W4SSe6Te (Cm, monoclinic) (under biaxial strain of -0.75% in the (100) plane) was studied in r²SCAN+D3(BJ) (remark: doubtful), where its electron band mass equals 0.48 m_0.
Li3Ga (Fm-3m, cubic) was studied in PBE+D3, where its B_0 equals 28 GPa.
Within GGA-PBEsol, FePt9 (P-6m2, hexagonal) is found to have a DOS near E_F (about ±0.2 eV) of 1.510 states/eV per atom, a spin polarisation in the vicinity of the Fermi level of -0.58 % and a maximum local spin moment of 2.934 Bohr magnetons.
As measured, CsBr (CsCl type, Pm-3m) at ambient pressure has a band gap of 7.3 eV (mostly low-temperature values). CsCl-type CsBr (Pm-3m) (at 4 GPa) was studied in r²SCAN, where its theoretical direct band gap equals 5.160 eV.
Within HSE06@PBE, NaAlSiO4 (P63, hexagonal) is found to have a theoretical direct band gap of 5.929 eV.
CdLa2P2Te (P-6m2, hexagonal) was studied in GGA-PBE, where its harmonic average of the effective mass of holes over crystal directions equals 0.498 m_0, its elastic stiffness coefficient c11 equals 60.83 GPa, its elastic stiffness coefficient c12 equals 33.76 GPa, its elastic stiffness coefficient c13 equals 33.17 GPa and its elastic stiffness coefficient c33 equals 84.40 GPa.
InGaPAs (R3m) was studied in GLLB-SC, where its theoretical direct band gap equals 0.610 eV.
Mn2FeNbO6 (R3) was studied in PW91 (remark: not the ground state), where its theoretical electronic band gap equals 0.00 eV.
Within GFN1-xTB (tight binding), InAl5P6 (Pmm2, orthorhombic) is found to have a Hill-averaged shear modulus G_H of 31.89 GPa, a modulus of elasticity (Hill average) of 83.02 GPa, a Poisson's ratio (Voigt–Reuss–Hill average) of 0.301, a hardness (Vickers, empirical estimate) of 4.816 GPa, a polycrystalline longitudinal elastic wave velocity v_l of 6.447 km s⁻¹ and an aggregate shear-wave velocity V_S of 3.437 km s⁻¹.
Within GGA-PBE, Ba2ZrTiO6 (P4/mmm, tetragonal) (initialized in the P4mm phase) (remark: doubtful: it includes the strain energy of another functional's geometry) is found to have a heat of formation of -3.15 eV/atom.
Ba3ZrNb2O9 (P-3m1, trigonal) was studied in MACE-MPA-0 (machine-learned potential), where its heat of formation equals -3.05 eV/atom.
Within GGA-PBE, tetragonal barium dioxide (shear strain of +5.4% between the [001] and [100] directions) is found to have a harmonic average of the effective mass of holes over crystal directions of 2.890 m_0, an elastic strain energy of 4.400 meV/atom and a shear stress of 1.544 GPa.
WMoSe4 (P-3m1, trigonal) was studied in PBE+D3(BJ), where its mean atomic volume equals 19.8 Å³/atom.
InAlPAs (R3m) (+2.25% shear strain between [1-100] and [0001]) was studied in HSE06+D3(BJ), where its theoretical direct band gap equals 1.379 eV.
In3GaS6 (R3, rhombohedral) was studied in revTPSS, where its harmonic average of the effective mass of holes over crystal directions equals 0.669 m_0.
Within r²SCAN, ScPb2NbO6 (Pmm2, orthorhombic) (under biaxial strain of -3% in the (010) plane) (remark: doubtful) is found to have an electron band mass of 1.12 m_0.
Within r²SCAN, Ca6MgTl (R-3m, rhombohedral) (under biaxial strain of +1.5% in the (0001) plane) is found to have a mean atomic volume of 35.4 Å³/atom.
MnCoPd3Ni3 (Pmm2, orthorhombic) was studied in GGA-PBEsol, where its net magnetic moment μ equals 1.10 μB/atom.
Within MACE-MPA-0+D3(BJ) (machine-learned potential), Ruddlesden–Popper Ba3Sn2O7 is found to have a mean atomic volume of 15.7 Å³/atom.
A sheet of TiPbSe2Te2 (on the lattice of TiSnSe2Te2) was studied in r²SCAN, where its theoretical electronic band gap equals 0.00 eV.
Measurements on unstrained Si (diamond cubic, Fd-3m) find a highest zone-centre phonon of 520 cm⁻¹ (single crystal, micro-Raman). Within PET-OMAD-S (machine-learned potential), beta-tin elemental silicon (uniaxially strained by +1.2% along [110]) (remark: without LO-TO splitting) is found to have a highest phonon wavenumber at q = 0 (without LO–TO splitting) of 335 1/cm.
Within PET-OMat-S (machine-learned potential), ZrNi7Si8 (Cmmm) (remark: without LO-TO splitting) is found to have a highest phonon wavenumber at q = 0 (without LO–TO splitting) of 385 1/cm.
BaPbF2I2 (R-3m, rhombohedral) was studied in RPBE, where its heat of formation equals -2.02 eV/atom.
Experiment gives Mg0.5Zn0.5O (alloy) a band gap of 4.5 eV (film). MgZnO2 (P4/mmm, tetragonal) (under biaxial strain of -1.5% in the (100) plane) was studied in GW (G0W0@PBE), where its theoretical electronic band gap equals 3.16 eV.